Simulation summary

Task: estimate the HSE06 result for PbZrO<sub>3</sub> (lead(II) zirconate) (R3c, rhombohedral).
Answer: computed least direct gap 4.13 eV and computed band gap with spin-orbit coupling 3.85 eV

Q: What does r²SCAN give for ScAlO<sub>3</sub> (scandium orthoaluminate) (P6<sub>3</sub>cm, hexagonal)?
A: The computed least direct gap is 5.28 eV.

Task: estimate the r²SCAN result for tialite (dialuminium titanium pentaoxide).
Answer: computed least direct gap 3.72 eV

Q: What does HSE06 give for Rb<sub>2</sub>Mg<sub>3</sub>Mo<sub>6</sub>O<sub>16</sub> (P-3m1, trigonal)?
A: The computed least direct gap is 1.69 eV.

Task: estimate the r²SCAN result for CsKSn<sub>2</sub>O<sub>3</sub> (R-3m, rhombohedral).
Answer: computed least direct gap 1.47 eV

Task: estimate the HSE06 result for Rb2ZnTe2 (P42/mcm).
Answer: computed least direct gap 2.72 eV

Q: What does HSE06 give for GaPO<sub>4</sub> (gallium(III) phosphate) (Pna2<sub>1</sub>, orthorhombic)?
A: The computed least direct gap is 6.74 eV, the density is 2.62 g/cm³ and the energy above competing phases is 11 meV/atom.
Experimentally, GaPO4 (P3121) has a band gap of 7.1 eV and a density of 3570 kg/m³, or 3.57 g/cm³.

Q: What does r²SCAN+U give for Cu<sub>2</sub>HfO<sub>4</sub> (I4<sub>1</sub>/a, tetragonal)?
A: The computed least direct gap is 1.73 eV and the computed band gap with spin-orbit coupling is 1.60 eV.

Task: estimate the HSE06 result for LaGaTeO<sub>6</sub> (P-31c, trigonal).
Answer: computed least direct gap 5.35 eV and computed band gap with spin-orbit coupling 5.28 eV

Q: What does HSE06 give for KInGe<sub>4</sub>Se<sub>8</sub>S<sub>2</sub> (I-4, tetragonal)?
A: The computed least direct gap is 3.10 eV and the computed band gap with spin-orbit coupling is 2.94 eV.

Task: estimate the HSE06 result for matlockite-type bismuth(III) oxybromide.
Answer: computed least direct gap 3.30 eV
When BiOBr (P4/nmm) is measured, the smallest direct gap is 3.0 eV (293 K, optical absorption).

Task: estimate the HSE06 result for CsNbWO<sub>5</sub>F<sub>2</sub> (P2<sub>1</sub>, monoclinic).
Answer: computed least direct gap 3.58 eV

Q: What does HSE06 give for Ba3Bi2MgO9 (P63/mmc)?
A: The computed least direct gap is 2.90 eV.

Q: What does HSE06 give for PbCdTeO<sub>6</sub> (P-31c, trigonal)?
A: The computed least direct gap is 2.29 eV.

Task: estimate the HSE06 result for RbAgUS3 (Cmcm).
Answer: computed least direct gap 2.38 eV

Task: estimate the HSE06 result for Sn<sub>2</sub>B<sub>2</sub>O<sub>7</sub> (C2/m, monoclinic).
Answer: computed least direct gap 4.09 eV and computed band gap with spin-orbit coupling 3.96 eV

Q: What does HSE06 give for Y2Pt2O7 (Fd-3m)?
A: The computed least direct gap is 3.63 eV and the computed band gap with spin-orbit coupling is 3.10 eV.

Task: estimate the HSE06 result for Ag<sub>2</sub>GeTeS<sub>2</sub> (Imm2, orthorhombic).
Answer: computed least direct gap 0.98 eV and computed band gap with spin-orbit coupling 0.96 eV

Task: estimate the r²SCAN+U result for Ni5O8 (R-3m).
Answer: computed least direct gap 1.35 eV

Task: estimate the HSE06 result for langasite-type Ba<sub>3</sub>Zn<sub>3</sub>(TeO<sub>6</sub>)(PO<sub>4</sub>)<sub>2</sub>.
Answer: computed least direct gap 5.13 eV

Q: What does HSE06 give for InN (R3m)?
A: The computed least direct gap is 0.63 eV and the computed band gap with spin-orbit coupling is 0.62 eV.
Measurements on InN (P63mc) find a band gap of 0.7 eV (300 K, direct). Measurements on InN (phase not stated) find a band gap of 0.7 eV (298 K, low doping, approximate).

Q: What does r²SCAN+U+rVV10 give for Cu<sub>2</sub>Sc<sub>2</sub>O<sub>5</sub> (Pna2<sub>1</sub>, orthorhombic)?
A: The computed least direct gap is 2.03 eV.

Q: What does HSE06 give for Ti16Ge8O47Se (P1)?
A: The computed least direct gap is 4.29 eV, the computed band gap with spin-orbit coupling is 4.28 eV, the density is 2.55 g/cm³ and the energy above competing phases is 56 meV/atom.

Task: estimate the r²SCANh result for La<sub>2</sub>TeO<sub>6</sub> (lanthanum orthotellurate) (P321, trigonal).
Answer: computed least direct gap 4.59 eV, computed band gap with spin-orbit coupling 4.59 eV, density 5.99 g/cm³ and energy above competing phases 29 meV/atom
Measurements on La2TeO6 (P212121) find a band gap of 4.3 eV (powder, diffuse reflectance) and an optical gap of 4.3 eV (roughly, at an unstated temperature, from a diffuse-reflectance Tauc plot, on a powder).

Task: estimate the HSE06 result for NaAl<sub>2</sub>TaN<sub>4</sub> (P-3m1, trigonal).
Answer: computed least direct gap 1.83 eV

Q: What does HSE06 give for Lu2Te3 (R-3m)?
A: The computed least direct gap is 2.53 eV and the computed band gap with spin-orbit coupling is 1.35 eV.

Q: What does PBE0 give for NaAcSe<sub>2</sub> (R-3m, rhombohedral)?
A: The computed least direct gap is 4.32 eV, the density is 5.54 g/cm³ and the energy above competing phases is -28 meV/atom.

Task: estimate the HSE06 result for KSnPS4 (P21).
Answer: computed least direct gap 2.78 eV and computed band gap with spin-orbit coupling 2.70 eV

Task: estimate the r²SCAN+rVV10 result for Rb<sub>4</sub>Na<sub>3</sub>LiCa<sub>8</sub>I<sub>24</sub> (Cm, monoclinic).
Answer: computed least direct gap 4.08 eV

Q: What does HSE06 give for (NH<sub>4</sub>)<sub>4</sub>KMgZn<sub>6</sub>In<sub>2</sub>F<sub>21</sub> (C2, monoclinic)?
A: The computed least direct gap is 4.91 eV and the computed band gap with spin-orbit coupling is 4.70 eV.

Task: estimate the r²SCAN+U+rVV10 result for CuCrO<sub>4</sub> (cupric chromate) (Cmcm, orthorhombic).
Answer: computed least direct gap 1.75 eV

Task: estimate the HSE06 result for Cu<sub>4</sub>GeO<sub>4</sub> (I-4m2, tetragonal).
Answer: computed least direct gap 2.47 eV, computed band gap with spin-orbit coupling 2.04 eV, density 4.25 g/cm³ and energy above competing phases 65 meV/atom